compound; symmetry; system; method; remark; result; lab value
A15 Nb3Pb; -; -; PBE0; -; net magnetic moment μ 0.18 μB per atom; -
trigonal Se; P3221; -; r2SCAN0; -; ε_∞ 5.64; electronic permittivity 13.3 (along c, 298 K, crystalline)
copper metaborate B2CuO4; -; -; BLYP; -; static k value 8.2; static permittivity 5.3 (tetragonal, ceramic, 293 K, terahertz time domain spectroscopy)
heazlewoodite (Ni3S2); -; -; GGA-PBEsol; -; net magnetic moment μ 0.00 μB per atom; -
cubic CeSn3; #221; -; optB88-vdW; in its own antiferromagnetic order; net magnetic moment μ 0.00 μB per atom; -
tetragonal Ba4Ga5LiSe12; #114; on the r2SCAN+rVV10 structure; G0W0 and the Wannier-Mott model, for the lowest exciton, which may be dark or indirect; with the binding by the Wannier–Mott model; calculated optical gap 3.37 eV; -
BaSnS2; P21/c; -; PBE+D3; -; formation energy per atom -1.39 eV/atom; -
tetragonal AuLaSb2; #129; -; rev-vdW-DF2; -; formation energy per atom -0.79 eV/atom; -
Ru2VSi; Fm-3m; -; rev-vdW-DF2; -; formation energy per atom -0.54 eV/atom; -
trigonal BaCu2GeS4; #152; -; r²SCAN; -; atomic volume 21.6 Å³/atom; BaCu2GeS4 (P31): volume 21.65 Å³/atom (diffraction)
hexagonal Ba3NiO9Sb2; #186; -; r2SCAN+U, with PBEsol+U's ε∞; -; static k value 18.7; Ba3NiO9Sb2 (P63/mmc): static permittivity 14 (ceramic, at 7.8 GHz)
perovskite MnO3Tb; -; -; PBE+D3; -; ε_∞ 8.75; electronic permittivity 5.37 (orthorhombic distorted perovskite, single crystal, along b, infrared reflectivity)
tetragonal F4Sn; #139; -; PBE+D3; -; formation energy per atom -2.38 eV/atom; formation enthalpy -1171 kJ/mol
rock-salt AgF; Fm-3m; -; DFT-LDA; -; cell parameter a 4.790 angstrom; a = 4.92 Å (cF8)
rock-salt SrTe; Fm-3m; -; HSEsol; -; "elastic modulus C33 87.4 GPa; elastic modulus C44 16.1 GPa; elastic modulus C66 16.1 GPa"; -
monoclinic B3Ba6S12Sb; #14; -; B3LYP; it relaxed far from the starting structure; "cell parameter a 13.312 angstrom; cell length b 21.540 angstrom; lattice parameter c 8.767 angstrom; angle β between lattice vectors a and c 102.68 degrees"; -
half-Heusler CoSbZr; -; -; DFT-LDA; -; formation energy per atom -0.86 eV/atom; -
Na2Te; Fm-3m; -; SCAN; -; cell parameter a 7.241 angstrom; a = 7.314 Å (antifluorite)
beta-NaFeO2-type GaLiSe2; -; -; DFT-LDA; -; calculated smallest valence-to-conduction band separation at the same k-point 2.19 eV; band gap 3.66 eV (at 80 K, from the optical absorption edge, on a single crystal)
orthorhombic Dy4GaS9Sb; #41; -; vdW-DF-cx; -; "cell parameter a 13.391 angstrom; cell length b 13.660 angstrom; lattice parameter c 13.879 angstrom"; a = 13.476, b = 13.81, c = 14.011 Å (293 K, diffraction, on the paper's own axes)
antifluorite Mg2Sn; Fm-3m; -; GGA-PBEsol; -; bulk modulus 44 GPa; bulk modulus 41.3 GPa (Voigt average from measured stiffnesses)
Th3P4-type Nd3Te4; -; -; GGA-PBE; -; formation energy per atom -1.43 eV/atom; -
alpha-MnMoO4; C2/m; -; vdW-DF-cx; -; "cell parameter a 10.421 angstrom; cell length b 9.415 angstrom; lattice parameter c 7.123 angstrom; angle β between lattice vectors a and c 107.13 degrees"; a = 10.469, b = 9.516, c = 7.143 Å (single crystal, single-crystal X-ray diffraction, on the paper's own axes)
hexagonal Fe2O9Se3; #176; -; r2SCAN+rVV10; -; calculated VBM–CBM gap 2.00 eV; -
perovskite CoF3K; #221; -; AM05; without LO-TO splitting; highest-frequency Γ mode without LO–TO splitting 409 1/cm; highest zone-centre phonon 422.9 cm⁻¹ (infrared reflectivity fit)
orthorhombic Ru2Si3; #60; -; GGA-PBE; -; "cell parameter a 11.129 angstrom; cell length b 9.004 angstrom; lattice parameter c 5.568 angstrom"; a = 10.991, b = 8.905, c = 5.495 Å (diffraction, on the paper's own axes)
orthorhombic Al2O12W3; #60; -; revPBE+D3; D3 may have made this false; "cell parameter a 12.579 angstrom; cell length b 9.119 angstrom; lattice parameter c 9.187 angstrom"; -
hexagonal Sn3Y5; #193; -; r2SCAN+rVV10; -; "cell parameter a 8.930 angstrom; lattice parameter c 6.558 angstrom"; a = 8.902, c = 6.536 Å (hexagonal, hP16)
monoclinic O13V6; #12; -; RPBE; it relaxed far from the starting structure; net magnetic moment μ 0.21 μB per atom; -
C14 ZrAl2; P63/mmc; -; HSE; -; atomic volume 17.5 Å³/atom; -
AlB2-type B2Sc; #191; -; HSE06+D3; -; bulk modulus 213 GPa; bulk modulus 196 GPa (powder, high-pressure X-ray diffraction)
YNi2B2C; I4/mmm; -; GGA-PBE; -; "elastic modulus C33 270 GPa; elastic modulus C44 61.4 GPa; elastic modulus C66 127 GPa"; C33 261 GPa (single crystal, 300 K, resonant ultrasound spectroscopy), C44 64.4 GPa (single crystal, 300 K, resonant ultrasound spectroscopy), C66 143 GPa (300 K, time of flight)